First-principles data

* WSiC2 (11-20) (P3m1, No. 156), film thickness 4.6 Å: r²SCAN (remark: doubtful: it includes the strain energy of another functional's geometry) surface energy σ 2.15 J m-2
* AlBNP (P3m1), (11-20) surface, 7.9 Å film: r²SCAN mean distance to the closest neighbouring atom 1.708 angstrom, film thickness t from the outermost nuclear positions 6.826 angstrom, minimum distance between any two atoms 1.409 angstrom
* Y2Ge2O7 (C2/m): GGA-PBEsol average distance between Ge and its 4 nearest neighbours 1.758 angstrom
* TiAs2 (Pnnm), (010) surface, 9.8 Å film: r²SCAN (remark: doubtful: it includes the strain energy of another functional's geometry) surface energy σ 0.99 J m-2
* Cu2InGaTe4 (I-4, No. 82), neutral indium monovacancy (V_In), 32-atom host supercell, chemical potentials taken from the elemental phases: PET-OMAD-S (machine-learned potential) defect formation energy 1.68 eV
* GaP (R-3m), In substituting for Ga, 1 in 26: MACE-MPA-0+D3(BJ) (machine-learned potential) ΔE_sub 0.69 eV
* TiRuO4, (010)-oriented slab, ~13 Å slab cut parallel to {110} of the tetragonal parent structure, with Se occupying the outermost O sites: GGA-PBEsol net magnetic moment μ 0.12 Bohr magnetons per atom
* alpha-cristobalite SiO2 (100), film thickness 5.0 Å: GGA-PBE ionization potential 8.52 eV; vs experiment: SiO2 (amorphous): ionisation energy = 9.4 eV
* Ti5VC6 (C2/m), (010) surface, 9.0 Å film: r²SCAN N(E) within ~0.2 eV of E_F 0.370 states/eV per atom
* HgZnSSe (11-20) (P3m1, No. 156), film thickness 8.1 Å: LAK (remark: doubtful: it includes the strain energy of another functional's geometry) surface energy σ 0.28 J m-2
* 15R-ZnS: GGA-PBEsol unit-cell parameter a 3.787 angstrom, c lattice constant 46.48 angstrom, ρ_calc 4.205 g/cm^3, mean distance to the closest neighbouring atom 2.320 angstrom, minimum distance between any two atoms 2.319 angstrom; vs experiment: a = 3.83, c = 46.88 Å (15-layer polytype, single crystal, single-crystal X-ray diffraction); ZnS (phase not stated): density = 4.1 g/cm³ (Ag-activated, small amount)
* alpha-Ga2O3 (R-3c), (0001) surface, 13.5 Å film: rev-vdW-DF2 (remark: doubtful: it includes the strain energy of another functional's geometry) surface energy σ 1.29 J m-2